DFT-PBEsol gives trigonal scandium indium yttrium nitride ScIn₂YN₄ in No. 156 a minimum optical phonon frequency ω_min at the Γ point (imaginary modes negative) of 76.57 cm-1.
DFT-r2SCAN predicts that tetragonal ordered KCl₀.₅I₀.₅ in No. 123 has a static relative permittivity of 10.
DFT-PBEsol predicts that monoclinic ordered Sn₀.₂₅Ge₀.₇₅O₂ in No. 12 has a directionally averaged hole effective mass (harmonic mean) of 1.327 m0.
DFT (LDA) gives tetragonal lead zirconium titanium oxide Pb₃ZrTi₂O₉ in No. 99 (remark: doubtful: it includes the strain energy of another functional's geometry) a formation energy per atom of -2.6 eV atom⁻¹.
DFT-PBE gives trigonal scandium yttrium aluminum nitride ScYAlN₃ in No. 156 a directionally averaged hole effective mass (harmonic mean) of 0.423 m0, a Hill shear modulus of 109.5 GPa, a Hill Young's modulus EH of 275.6 GPa, an elastic constant C11 of 348.3 GPa and an elastic constant C12 of 126.7 GPa.
DFT-PBEsol gives orthorhombic yttrium oxide Y₂O₃ in No. 60 a calculated VBM–CBM gap of 4.3 eV. In experiments on Y2O3 (Ia-3), the band gap is 5.6 eV (approximate).
DFT-r2SCAN gives monoclinic NiWO₄ (-1.5% biaxial strain in the (001) plane) a largest single-site spin moment (m_max) of 1.653 μB, an energy relative to the unstrained structure of 4.918 meV/atom and a direction-averaged in-plane stress σip (positive for tension) of -4.747 GPa. In experiments on NiWO4 (P2/c), the ordered moment is 2.25 μB (for Ni, by neutron diffraction, on a single crystal).
PET-OMat-S (machine-learned potential) gives hexagonal tantalum vanadium nitride TaVN₂ in No. 187 (remark: without LO-TO splitting) a top zone-centre optical mode of 627 cm-1.